{"formula": "tetragonal ScAsTe", "sg": "P4/nmm", "xc": "r²SCAN", "compression modulus [GPa]": 67}
{"formula": "scheelite-type YAsO4", "xc": "r2SCAN+rVV10", "volume per atom [A^3/atom]": 11.6, "experiment": "YAsO4 (I41/amd): volume 12.40 Å³/atom (diffraction)"}
{"formula": "tetragonal Ag2CuSbSe4", "sg": "I-42m", "xc": "r2SCAN+rVV10", "crystal elongation from the Wulff construction": 1.04, "flatness of the equilibrium crystal shape": 1, "relative area of the most exposed facet family in the Wulff construction [%]": 36, "weighted surface energy of the Wulff shape [J m-2]": 0.39, "nanoparticle formation energy (size 5 nm) [eV/atom]": -0.056, "sphericity of the Wulff shape": 0.955}
{"formula": "Ho2PSe", "sg": "Pmmn", "case": "(010) surface", "xc": "r²SCAN", "remark": "on (010), next to Ho", "E_ads(dissociated NH3, adjacent fragments, r2SCAN) [eV]": -0.40}
{"formula": "cubic Nb6InBi", "sg": "Pm-3", "xc": "r²SCAN", "modulus of elasticity in shear [GPa]": 29, "Young's modulus E [GPa]": 81}
{"formula": "hexagonal Ba3CoN3(0001) slab", "sg": "P63/m", "xc": "r²SCAN", "E_vac − E_VBM [eV]": 2.41}
{"formula": "monoclinic Cu2CdGeTe3Se", "sg": "Cm", "case": "interstitial Na atom (Na(i))", "xc": "the study of a defect (r2SCAN+rVV10, against HSE06's band edges)", "ΔE_f of the defect at midgap under optimal growth conditions for its formation [eV]": 1.25, "ΔE_f of the interstitial (E_F at mid-gap, μ of the pure element) [eV]": -0.69}
{"formula": "rhombohedral KDyTe2", "sg": "R-3m", "xc": "HSE", "remark": "4f levels left out", "calculated minimum direct energy gap [eV]": 3.02, "calculated E_g (with SOC) [eV]": 1.67}
{"formula": "tetragonal MgTi3N4", "sg": "I4/mmm", "xc": "r²SCAN", "magnetic moment [μB per atom]": 0.00}
{"formula": "cubic Ca3ZnO", "sg": "Pm-3m", "xc": "r²SCAN", "volume per atom [A^3/atom]": 22.2}
{"formula": "rutile-type WO2(221) slab", "xc": "r²SCAN", "work function [eV]": 4.43, "experiment": "WO2 (P21/c): work function 4.95 eV"}
{"formula": "cubic Tl3LaO6", "sg": "Ia-3", "xc": "the study of doping limits (r2SCAN, against HSE06's band edges)", "p-type doping limit relative to the valence band maximum [eV]": 1.70, "n-type pinning energy below the CBM [eV]": -1.32}
{"formula": "orthorhombic Cs7RaHg4Ge4Te16", "sg": "F222", "xc": "HSEsol", "volume per atom [A^3/atom]": 36.3}
{"formula": "tetragonal ordered W0.5Mo0.5Si2(110) slab", "sg": "P4/mmm", "xc": "RPBE", "remark": "on (110), next to W", "RPBE activation energy for N2 dissociation from the gas phase [eV]": 0.90}
{"formula": "orthorhombic LiBiO2", "sg": "Pbcm", "xc": "r²SCAN", "magnetic moment [μB per atom]": 0.00}
{"formula": "orthorhombic Ba2Pd3", "sg": "Cmce", "xc": "r²SCAN", "density [g/cc]": 7.75, "energy relative to competing phases [meV atom⁻¹]": -2, "E_coh [eV/atom]": 3.90, "total density of states (TDOS) at E_F [per eV per atom]": 0.22}
{"formula": "Ti3InC", "sg": "Cmcm", "case": "no spin", "xc": "r²SCAN", "volume per atom [A^3/atom]": 15.5}
{"formula": "triclinic Ba9Nb10O30", "sg": "P-1", "xc": "HSE", "magnetic moment [μB per atom]": 0.06}
{"formula": "CaMnC", "sg": "P4/nmm", "xc": "r²SCAN", "maximum local magnetic moment [Bohr magnetons]": 1.88, "J_s [T]": 0.00, "abs(P(E_F)) [%]": 0.00, "FM stabilisation energy against the most favourable competing order [meV per magnetic atom]": -12}
{"formula": "orthorhombic Li2GeOS2", "sg": "Cmc21", "xc": "HSE", "calculated minimum direct energy gap [eV]": 4.41}
{"formula": "rhombohedral La2Ni7", "sg": "R-3m", "xc": "r²SCAN", "formation energy from the elements [eV/atom]": -0.26, "experiment": "La2Ni7 (P63/mmc): formation enthalpy -216 kJ/mol, or -0.249 eV/atom"}
{"formula": "tetragonal Fe3Co", "sg": "P4/mmm", "case": "dilute-limit Pd incorporation", "xc": "r²SCAN", "solution energy of Pd relative to its pure element [eV]": -0.03, "E_sol(Pd) at the solubility limit [eV]": 0.21, "change in crystal volume on incorporating a single palladium impurity [Å^3]": 6.4}
{"formula": "Ag13Ga2", "sg": "P-1", "xc": "r²SCAN", "density [g/cc]": 9.99, "energy relative to competing phases [meV atom⁻¹]": 11, "E_coh [eV/atom]": 2.86, "total density of states (TDOS) at E_F [per eV per atom]": 0.26}
{"formula": "tetragonal ordered Mg0.25Hg0.5Cd0.25S", "sg": "I-42m", "xc": "HSE", "calculated minimum direct energy gap [eV]": 1.73}
{"formula": "pyrite-type SnN2(201) slab", "xc": "r²SCAN", "surface formation energy [J m-2]": 1.89}
{"formula": "orthorhombic Ba(BF4)F", "sg": "Pmn21", "xc": "G₀W₀@r2SCAN", "one-shot GW band gap [eV]": 12.36}
{"formula": "MgHgZn2Se4", "sg": "I-4", "xc": "r2SCAN+rVV10", "hydrogenic donor binding energy [meV]": 15.5, "effective donor Bohr radius a_D [angstrom]": 42.9, "effective static dielectric constant seen by a point charge": 10.8}
{"formula": "Zr3Tc3SiP2", "sg": "P-62m", "xc": "r²SCAN", "crystal elongation from the Wulff construction": 1, "flatness of the equilibrium crystal shape": 1.06, "relative area of the most exposed facet family in the Wulff construction [%]": 64, "weighted surface energy of the Wulff shape [J m-2]": 2.232, "nanoparticle formation energy (size 5 nm) [eV/atom]": -0.876, "sphericity of the Wulff shape": 0.95}
{"formula": "La4Bi3", "sg": "I-43d", "case": "(100) surface", "xc": "r2SCAN+rVV10", "surface formation energy [J m-2]": 0.90}
{"formula": "rhombohedral CaPb2Br6", "sg": "R-3m", "xc": "r2SCAN+rVV10", "volume per atom [A^3/atom]": 34.1}
{"formula": "tetragonal SrPd2Ga2(100) slab", "sg": "P4/nmm", "xc": "r²SCAN", "work function [eV]": 3.67}
{"formula": "monoclinic CaHf4N6", "sg": "C2/m", "xc": "r²SCAN", "calculated energy gap [eV]": 1.96}